Simulation summary

BaSc2Se4 [Pnma] by r2SCAN meta-GGA => volume 26.0 Å³/atom
KCa2Mo2O8(OH)·H2O [Cm] by r2SCAN meta-GGA => hole self-trapping energy 1.37 eV, depth of the self-trapped hole's level 2.97 eV, depth of the level of a hole self-trapped on O 2.97 eV
LiSnP [P63mc] by r2SCAN+rVV10 => formation energy -0.37 eV/atom
La2Sn [I4/mmm] by r2SCAN+rVV10 => shear modulus 29 GPa, Young's modulus 72 GPa
HfGe53 [F-43m] by r2SCANh => calculated band gap 0.95 eV
CaMgS2 [R-3m] by r2SCAN+rVV10 => formation energy -2.06 eV/atom
Cu16Al16SiTe16S15 [P1], no spin by B3LYP => calculated band gap 1.56 eV
RhGe [P21/c] by r2SCAN meta-GGA => formation energy -0.46 eV/atom [measured: RhGe (Pnma): formation enthalpy = -113.8 kJ/mol (direct synthesis calorimetry)]